DFT results

[PET-MAD-S 1.6 (machine-learned potential)] KPb2PF2 (#187), 2 GPa: volume = 21.6 Å³/atom
[SevenNet-l3i5 (machine-learned potential)] PbCaH4 (#31): volume = 13.2 Å³/atom
[SevenNet-l3i5 (machine-learned potential)] MoReC2Se2 (#10): volume = 15.6 Å³/atom
[r2SCAN meta-GGA] wurtzite beryllium selenide: volume = 17.3 Å³/atom
[PET-OMat-S (machine-learned potential)] SnGeSiS6 (#9): volume = 25.8 Å³/atom
[MACE-MPA-0 (machine-learned potential)] La2YAlO6 (#156): volume = 14.2 Å³/atom
[r2SCAN meta-GGA] KTaO3 (Pm-3m): volume = 12.8 Å³/atom; vs measured: volume = 12.69 Å³/atom (298 K, diffraction)
[DFT (PBE)] In2Ga3Sb5 (#160), -1% equibiaxial strain in (0001): volume = 32.1 Å³/atom
[r2SCAN meta-GGA] LaAu2Si2 (#139), -0.5% equibiaxial strain in (001): volume = 19.5 Å³/atom; vs measured: unstrained LaAu2Si2 (I4/mmm): volume = 19.15 Å³/atom (diffraction)
[PET-OMAD-S (machine-learned potential)] GaAlBN3 (P3m1): volume = 9.3 Å³/atom
[DFT (PBE)] thiospinel Sc2MnS4: volume = 21.3 Å³/atom; vs measured: volume = 21.30 Å³/atom (diffraction)
[r2SCAN+D3(BJ)] selenium (#154): volume = 28.5 Å³/atom; vs measured: Se (P21/c): volume = 28.47 Å³/atom (173 K, diffraction)